Computed values

| crystal | space group | case | theory | calculated E_g [eV] | experiment |
|---|---|---|---|---|---|
| ordered GaP0.5As0.5 | P3m1 | (11-20) surface plane, film thickness 7.8 Å | DFT-PBEsol | 1.5 | bulk GaP0.5As0.5 (alloy, F-43m): band gap 2.05 eV |
| Ge2BiSb3Te8 | Pm | - | DFT-r2SCAN | 0.2 | - |
| TiNbN2 | P-6m2 | (11-20) surface, 8.7 Å film | DFT-PBE | 0.0 | - |
| CrPS4 | - | freestanding sheet | LAK | 1.7 | - |
| LaYO3 | - | slab model of the (010) surface, ~8 Å thick, indexed on the ordered crystal's axes, outermost La replaced by Lu | HSE06@PBE | 4.1 | - |
| Al7InP3As2Sb3 | Pm | - | DFT-r2SCAN | 0.8 | - |
| Ga5NP3As | Imm2 | (100) surface, 7.5 Å film | DFT-PBEsol | 0.4 | - |
| AuIn2 | - | slab model of the (110) surface, ~9 Å thick, outermost Au replaced by Li | DFT-PBEsol | 0.0 | - |
| hexagonal ZnSe | - | - | HSE06@PBE | 2.4 | band gap 2.8 eV (wurtzite, 300 K, direct) |
| AlCl3 | C2/m | freestanding sheet, N = 2 layers | PBE+D4 | 5.3 | - |
| Hf2CO | R-3m | (10-10) surface plane, film thickness 5.6 Å | DFT (LDA) | 0.0 | - |
| K2PtS2 | Immm | - | HSE06@PBE | 2.4 | - |
| PbSnTe2 | P4/mmm | (110) surface, 9.5 Å film | DFT-HSE06 | 0.7 | - |
| InGa3Al4O12 | R3 | - | AM05 | 3.5 | - |
| wurtzite GaN | P63mc | - | PBE0@PBE | 3.6 | band gap 3.3 eV (wurtzite) |
| PtCuAl4 | R-3m | - | optB88-vdW | 0.0 | - |
| YGaO3 | R-3c | - | BLYP | 3.1 | - |
| Bi2SbAs3Se2Te7 | - | freestanding sheet | DFT-PBE | 0.6 | - |
| ordered W0.5Mo0.5C | P-3m1 | (10-10) surface plane, film thickness 5.1 Å | DFT-PBE | 0.0 | bulk W0.5Mo0.5C (hexagonal, P-6m2): band gap 0 eV (a metal, no gap) |
| ilmenite CdSnO3 | R-3 | - | PBE0 | 3.5 | band gap 3.07 eV (ilmenite) |
| Ag2AlGaAs2I2 | C2 | (1 0 0) surface plane, film thickness 9.2 Å | DFT-r2SCAN | 0.9 | - |
| SnS | Pnma | (0 1 0) surface plane, film thickness 6.0 Å | WC | 0.7 | bulk SnS (herzenbergite, Pnma): band gap 1.1 eV (indirect) |
| Mg2CdPbF8 | I4/mmm | - | DFT (LDA) | 3.8 | - |
| MgO | Fm-3m | (001) surface, 10.5 Å film | HSE06@PBE | 5.2 | bulk MgO (Fm-3m): band gap 7.8 eV (direct) |
| LiGaSe2 | P-4m2 | - | GW (G0W0@PBE) | 2.5 | LiGaSe2 (Pna21): band gap 3.66 eV (at 80 K, from the optical absorption edge, on a single crystal) |
| BaZrO3 | I4/mcm | - | DFT-PBEsol | 3.2 | BaZrO3 (cubic perovskite, Pm-3m): band gap 5.3 eV |
| K2NaLiAu4S4 | Imm2 | - | DFT-PBE | 2.1 | - |
| CrOCl | Pmmn | freestanding sheet, N = 2 layers | DFT-r2SCAN | 1.5 | bulk CrOCl (Pmmn): band gap 2.8 eV (bulk) |
| Pt2CdSn | P-6m2 | (11-20) surface plane, film thickness 8.3 Å | DFT-r2SCAN | 0.0 | - |
| GeSb2Se4 | R3m | - | r2SCAN+rVV10 | 0.4 | - |
| PbSnS2 | P21/m | freestanding sheet, N = 2 layers | DFT-HSE06 | 1.6 | bulk PbSnS2 (Pnma): optical gap 1.05 eV |
| Li4SrP2 | R-3m | (10-10) surface, 6.1 Å film | PBE0@PBE | 1.3 | - |